C24H10Br2F8N4 (P-1): theory against experiment

Volume. Calculations give 11.18 Å³/atom with r2SCAN+rVV10. In the lab it is 11.85 Å³/atom (150 K, diffraction).